[r2SCANh] CeTh2O6 in #71, [001] axis strained uniaxially by -1.6%: theoretical band gap = 3.1 eV
[PBE] Al3Hf3C5 in #194, (10-10) plane strained biaxially by -1%: theoretical band gap = 0.0 eV
[HSE06@PBE] CdZn3O4 in Pm, +2% uniaxial strain along [010], other dimensions held: theoretical band gap = 1.9 eV; vs experiment: CdZn3O4 (alloy, P63mc): band gap = 2.46 eV (film, near-band-edge luminescence)
[HSE06@PBE] ordered Sn0.5Ge0.5Se0.25Te0.75 in #6: theoretical band gap = 0.5 eV
[PBEsol] Y2O3 in #167, (0001) plane strained biaxially by +0.75%: theoretical band gap = 4.3 eV; vs experiment: unstrained Y2O3 (Ia-3): band gap = 5.6 eV (approximate value)
[HSE06] Zr2BaPbO6 in #123, uniaxial strain ∥ [100]: +2%, transverse dimensions constant: theoretical band gap = 4.5 eV
[HSE06] ordered Sn0.1Si0.9 in #119, at the lattice parameters of GeSi9: theoretical band gap = 0.7 eV
[TPSS] CdMg2Cu3As4 in #111, at the lattice parameters of Cu3Mg2CdP4: theoretical band gap = 0.0 eV